First-principles data

Task: estimate the r²SCAN+U result for ZnMn11O16 in C222.
Answer: n-type DOS effective mass 2.4 m_e, effective conduction band density of states (300 K) 9.2e+19 cm⁻³, ΔE to next CB (same spin) 0.05 eV, ΔE from CBM to opposite-spin CBM 0.00 eV, effective hole mass 3.5 m_e and valence band DOS mass 5.0 m_e

Q: What does r²SCAN+rVV10 give for Ba2SrI6 in P-62m?
A: The n-type DOS effective mass is 0.51 m_e, the effective conduction band density of states (300 K) is 9.2e+18 cm⁻³, the E_CB2 − E_CB1 is 0.91 eV, the effective hole mass is 2.1 m_e, the valence band DOS mass is 5.8 m_e and the effective DOS Nv (T = 300 K) is 3.5e+20 cm⁻³.

Q: What does DFT (r2SCAN) give for Zr₆ScN₈ in Fm3̄m?
A: The ⟨q_Bader⟩(Sc) is 1.83 e, the ⟨q_Bader⟩(Zr) is 2.16 e and the ⟨q_Bader⟩(N) is -1.85 e.

In the lab, ZnS (P63mc) shows a hole mass of 0.49 m_e (in the basal plane, top). In the lab, ZnS (wurtzite, P63mc) shows a hole mass of 1.4 m_e (along c).
Task: estimate the DFT (r2SCAN) result for ZnS in P3m1.
Answer: effective hole mass parallel to the ab plane 1.0 m_e and effective mass of holes in the c direction 1.7 m_e